First-principles data

| formula | space group | system | theory | remark | result | experimental value |
|---|---|---|---|---|---|---|
| ZrNbTa2Si4 | Pmmm | at 9 GPa | GGA-PBEsol | - | unit-cell edge length a 3.564 angstrom; b-axis length 4.549 angstrom; lattice constant c 7.475 angstrom; density ρ 9.021 g/cc; mean nearest-neighbour distance 2.572 angstrom; min. Si–1NN distance 2.553 angstrom | - |
| monoclinic Ti$_{8}$CN$_{3}$ | P2/m | - | r²SCAN | - | D(E) averaged from about 0.4 eV below to about 0.4 eV above E$_{F}$ 0.494 states/eV per atom | - |
| tetragonal ordered PbS$_{0.5}$Se$_{0.5}$ | P4/mmm | uniaxial [001] strain of -2% | GGA-PBE | - | volume per atom 28.1 Å³ per atom | - |
| trigonal ordered Na$_{0.75}$Li$_{0.25}$S | P3m1 | +2% (0001) biaxial strain | GGA-PBEsol | - | volume per atom 21.0 Å³ per atom | - |
| AlIn3O6 | R3 | -3% biaxial strain in the (10-10) plane, other dimensions held | GGA-PBE | - | conduction-band effective mass 0.22 m₀ | - |
| wurtzite aluminum antimonide | - | +0.5% (11-20) biaxial strain | SevenNet-l3i5 (machine-learned potential) | - | volume per atom 30.4 Å³ per atom | unstrained AlSb (F-43m): volume 28.86 Å³/atom (diffraction) |
| BiSbS$_{3}$ | - | two-dimensional (2D) nanosheet, uniaxially strained in-plane by +1.5%, normal to a shortest lattice vector | GGA-PBEsol | doubtful | ionization potential (IP) 6.04 eV | - |
| monoclinic HfGe$_{2}$SiO$_{8}$ | C2 | - | GGA-PBE | - | lowest ω$_{opt}$(Γ) (< 0 if imaginary) 38.43 cm⁻¹ | - |